Calculated properties

r2SCAN meta-GGA run on rhombohedral Bi2FeLaO6 (space group R3), pressure: 20 GPa finished: change in volume = -14.70 %
GGA-PBEsol run on Ba2SnTiO6 (space group Pmm2) finished: formation energy = -2.76 eV/atom
GGA-PBE run on monoclinic Hf6Si7Ta (space group C2/m) finished: density = 9.114 g/cm³, mean distance to the nearest neighbour = 2.641 Å, lattice constant a = 12.50 Å, lattice constant b = 3.763 Å, lattice constant c = 11.28 Å, β of the conventional cell = 95.70 °
GGA-PBE run on cubic lanthanum aluminate (space group Pm-3m), +4.5% equibiaxial strain in (111), other strain components zero finished: mean electron effective mass = 0.66 m_e
GGA-PBEsol run on orthorhombic Fe2MnNi2Pd3 (space group Amm2) (remark: not the ground state) finished: volume = 12.7 Å³/atom
GFN1-xTB (tight binding) run on monoclinic CGe8Sn3 (space group Pm) (remark: without LO-TO splitting) finished: highest zone-center phonon frequency = 653 cm-1
r2SCAN meta-GGA run on monoclinic Ge2N4Si (space group Cc), -3% axial strain in the [010] direction finished: longest distance from N to its first shell of neighbours = 1.873 Å
GGA-PBEsol run on NbW3Mo2 (space group Amm2), +2.25% uniaxial strain along [010] finished: energy relative to the unstrained cell = 8.077 meV/atom, uniaxial stress, positive in tension = 7.371 GPa
GFN1-xTB (tight binding) run on InAl2P3 (space group P3m1), +1% uniaxial strain along [1-100] finished: volume = 23.2 Å³/atom
DFT-LDA run on wurtzite GaP (space group P63mc), +2.4% uniaxial strain along [11-20], other dimensions held finished: hole mass (harmonic mean over directions) = 0.233 m_e, energy relative to the unstrained cell = 5.826 meV/atom, uniaxial stress, positive in tension = 3.859 GPa; vs expt.: unstrained GaP (phase not stated): hole mass = 0.6 m_e (4 K)
MACE-MPA-0 (machine-learned potential) run on cubic AlMn2O6Ta (space group Fm-3m) (remark: not the ground state) finished: lowest optical phonon at the zone centre (negative if imaginary) = -282.2 cm⁻¹
GGA-PBEsol run on orthorhombic zinc sulfate (ZnSO4) (space group Pnma), +1.6% axial strain in the [010] direction finished: energy relative to the unstrained cell = 0.559 meV/atom, uniaxial stress, positive in tension = 1.348 GPa
PET-OMat-S (machine-learned potential) run on orthorhombic AlInMn (space group Fmmm) finished: shear modulus (Hill average) = 51.32 GPa, Young's modulus (Hill average) = 128.3 GPa
GGA-PBEsol run on tetragonal CdHgSe2 (space group P-4m2) finished: lowest optical phonon at the zone centre (negative if imaginary) = 26.14 cm⁻¹
r2SCAN meta-GGA run on cubic BaMn2O6Sr (space group Fm-3m) (remark: not the ground state; doubtful: it includes the strain energy of another functional's geometry) finished: formation energy = -2.54 eV/atom
PET-OMAD-S+D3(BJ) (machine-learned potential) run on Cs2HgS (space group Fm-3m) (remark: without LO-TO splitting) finished: highest zone-center phonon frequency = 117 cm-1
GGA-PBEsol run on rhombohedral CdGeO6SiZn (space group R3), +1% axial strain in the [0001] direction finished: volume = 10.3 Å³/atom
GGA-PBEsol run on WMoO6 (space group P4/nmm), at 10 GPa finished: calculated smallest direct gap = 0.185 eV
GGA-PBE run on cubic Al4As3P (space group P-43m) finished: hole mass (harmonic mean over directions) = 0.254 m_e, shear modulus (Hill average) = 41.35 GPa, Young's modulus (Hill average) = 103.9 GPa, elastic constant C11 = 109.0 GPa, elastic constant C12 = 51.98 GPa
GGA-PBE run on tetragonal CuIn2LiSe4 (space group I-4), -1.2% biaxial strain parallel to (001) finished: strain normal to the (001) plane = 1.399 %
GGA-PBE run on rhombohedral AsIn4PSb2 (space group R3m) finished: formation energy = -0.14 eV/atom
GGA-PBE run on monoclinic O6Te2TiZr3 (space group Pm) (remark: doubtful: the gap is so narrow that the bands may be crossed or inverted) finished: calculated band gap = 0.03 eV
GGA-PBE run on W2ReO9 (space group Cmmm) finished: calculated band gap = 0.00 eV
SevenNet-l3i5 (machine-learned potential) run on Ga3Al3As5Sb (space group P3m1), -3% biaxial strain in the (10-10) plane finished: energy relative to the unstrained cell = 15.28 meV/atom, mean in-plane stress, positive in tension = -3.323 GPa
GGA-PBEsol run on tetragonal Cs3NbO8 (space group I-42m) (remark: doubtful) finished: hole mass (harmonic mean over directions) = 4.745 m_e
optB88-vdW run on B1 zirconium nitride finished: volume = 12.1 Å³/atom; vs expt.: volume = 11.99 Å³/atom (diffraction)
GGA-PBE run on monoclinic palladium selenate (PdSeO4) (space group C2/c), +2.4% shear, axes [100] and [010] finished: hole mass (harmonic mean over directions) = 3.518 m_e, energy relative to the unstrained cell = 0.658 meV/atom, shear stress = 0.474 GPa
GGA-PBE run on PtPd2NiGe4 (space group Pm) finished: density of states within about 0.2 eV of the Fermi level = 0.335 states/eV per atom
r2SCAN meta-GGA run on trigonal AlGa5N4P2 (space group P3m1) finished: density of states within about 0.4 eV of the Fermi level = 0.053 states/eV per atom
GGA-PBEsol run on SnSiO4 (space group Cmmm) finished: longest distance from Si to its first shell of neighbours = 1.866 Å
GGA-PBE run on Ca3PI3 (space group Pm-3m) finished: calculated smallest direct gap = 1.341 eV
r2SCAN meta-GGA run on monoclinic O6Si2Ti (space group C2) finished: volume = 14.3 Å³/atom